Simulation summary

With HISS, we obtain for Pt3Ni2 (space group C2/m) a net moment of 0.75 μB/atom. Calculations on Ba2IrZnO6 (space group Fm-3m) with PBEsol+SOC (remark: not the ground state) yield a net moment of 0.17 μB/atom. Calculations on ZrMn2O6 (space group P-31m) with mTASK (remark: not the ground state) yield a net moment of 0.67 μB/atom. Calculations on Rh2Co3Ni (space group C2/m) (uniaxial [001] strain of +1%) with TM yield a net moment of 1.25 μB/atom. Calculations on PrFe2SiGe (space group Cmcm) with PBEsol+SOC yield a net moment of 0.32 μB/atom. With LDA (VWN), we obtain for Mn2CoSn (space group F-43m) a net moment of 1.83 μB/atom. Measurements on it find a saturation moment per atom of 0.745 μB (polycrystal, 5 K, SQUID). Calculations on MnReIr10 (space group C2/m) with DFT-PBEsol (remark: doubtful: it relaxed to a cell whose proportions differ from the given one's by over 8%) yield a net moment of 0.16 μB/atom. Calculations on MgCo2Al3 (space group P4/mmm) (lattice parameters set to MgRu2Al3 values) with WC yield a net moment of 0.18 μB/atom. With HISS, we obtain for CaCrOTe (space group Pmn21) (remark: doubtful: it relaxed to a cell whose proportions differ from the given one's by over 8%) a net moment of 0.00 μB/atom. With MGGAC, we obtain for TcNiPdSe6 (space group P312) (remark: doubtful: a missing or small moment may come from starting with too little spin, or none) a net moment of 0.00 μB/atom. With DFT-PBEsol, we obtain for Na2MoBr6 (space group R-3) a net moment of 0.22 μB/atom. With DFT-PBEsol, we obtain for Heusler TiCo2Sn (space group Fm-3m) a net moment of 0.50 μB/atom. Experiment gives it a saturation moment per atom of 0.48 μB. Calculations on MoFe8 (space group I4/mmm) with DFT-PBEsol (remark: doubtful) yield a net moment of 1.81 μB/atom. Calculations on VFe3 (space group Pm-3m) (-0.5% uniaxial strain along [111]) with SCAN (remark: doubtful) yield a net moment of 1.19 μB/atom. With hybrid DFT (HSE06), we obtain for CdNiC2O6 (space group R-3) (ε_biax = -2% in the (0001) plane) a net moment of 0.20 μB/atom. Calculations on Mn2SnS4 (space group Cmmm) with OFR2 yield a net moment of 0.00 μB/atom. With DFT-PBEsol, we obtain for TaV2MoO6 (space group R3) (remark: doubtful: it relaxed to a cell whose proportions differ from the given one's by over 8%) a net moment of 0.30 μB/atom. Calculations on AgCuAsO4 (space group I-4) with rev-vdW-DF2 yield a net moment of 0.14 μB/atom. Calculations on L21 ScCo2Sn (+3% biaxial (001) strain at constant perpendicular cell length) with DFT-PBEsol yield a net moment of 0.26 μB/atom. In experiments on unstrained ScCo2Sn (Fm-3m), the saturation moment per atom is 0.255 μB (at 4.2 or 5 K). Calculations on 1T-VTe2 (space group P-3m1) (-4.5% biaxial (0001) strain at constant perpendicular cell length) with DFT (LDA) yield a net moment of 0.00 μB/atom. With AM05, we obtain for Mn4Fe2GeSi (space group P-4m2) (16 GPa) (remark: doubtful) a net moment of 0.51 μB/atom. With hybrid DFT (HSE06), we obtain for MnIn12 (space group Im-3) a net moment of 0.32 μB/atom. Calculations on Co2Si (space group P-62m) with MS2 yield a net moment of 0.67 μB/atom. Calculations on CoTaO3 (space group R-3) (lattice parameters set to CoVO3 values) with r2SCAN+rVV10 yield a net moment of 0.40 μB/atom. Calculations on Ce3CrN (space group Pm-3m) with DFT (r2SCAN) yield a net moment of 1.34 μB/atom. Calculations on D019 Fe3Ga (+1.6% biaxial (10-10) strain at constant perpendicular cell length) with optB86b-vdW yield a net moment of 1.63 μB/atom. With DFT-PBEsol, we obtain for L21 TaCo2Ga (-3.6% biaxial (001) strain at constant perpendicular cell length) a net moment of 0.40 μB/atom. With DFT (r2SCAN), we obtain for VO2 (space group Fm-3m) a net moment of 0.33 μB/atom. Calculations on FeMoAl (space group P-3m1) with WC (remark: not the ground state) yield a net moment of 0.57 μB/atom. With HSE03, we obtain for SnHfV2S8 (space group P2/m) a net moment of 0.17 μB/atom. With DFT-PBEsol, we obtain for A15 Fe (ε_biax = +1.2% in the (001) plane) a net moment of 2.07 μB/atom. Experiment gives unstrained Fe (bcc α) a saturation moment per atom of 2.2 μB. With HISS, we obtain for Sr2CrWO6 (space group I4/m) a net moment of 0.20 μB/atom.